First-principles data

vdW-DF-cx predicts that Sc substituting for Ca in CaSnO3 (R-3) (1 in 14) has a calculated max. energy gap near E_F of 2.993 eV and a calculated E_LUMO − E_HOMO of 0.000 eV. Measurements on undoped CaSnO3 (R-3) find a band gap of 4.4 eV (powder, optical absorption).
HSE06 gives neutral V_Ge (site 2 of 2) in tetragonal LuGe2TaO8 (I-4, no. 82) (simulation box of 24 atoms) a calculated max. energy gap near E_F of 2.374 eV, a calculated E_LUMO − E_HOMO of 2.374 eV, a total spin magnetic moment of the cell of 4 μB and a maximum local spin moment of 0.818 μB.
PBEsol gives Cd_Sc in rhombohedral scandium gallium oxide Sc3GaO6 (R-3, no. 148) (substitution level 1/12) a calculated max. energy gap near E_F of 4.112 eV and a calculated E_LUMO − E_HOMO of 0.000 eV.
HSE06 predicts that monoclinic cadmium zinc telluride Cd2ZnTe3 (Pm, no. 6) has a calculated max. energy gap near E_F of 1.631 eV and a calculated E_LUMO − E_HOMO of 1.631 eV.
DD-RSH-CAM gives neutral Sc_Y (site 1 of 2) in orthorhombic yttrium scandium indium nitride Y2ScInN4 (Pmm2, no. 25) (simulation box of 32 atoms) a calculated max. energy gap near E_F of 2.029 eV and a calculated E_LUMO − E_HOMO of 2.029 eV.
PBEsol predicts that N_O in monoclinic MgH4O2At2 (C2/m, no. 12) (substitution level 1/8) has a calculated max. energy gap near E_F of 2.022 eV and a calculated E_LUMO − E_HOMO of 0.348 eV.
r2SCAN gives Re_W in monoclinic tungsten aluminum oxide WAlO4 (C2/m, no. 12) (substitution level 1/6) a calculated max. energy gap near E_F of 0.837 eV and a calculated E_LUMO − E_HOMO of 0.837 eV.
HSE06 gives trigonal Ba2BO3Br (P-3m1, no. 164) a calculated max. energy gap near E_F of 4.919 eV and a calculated E_LUMO − E_HOMO of 4.919 eV.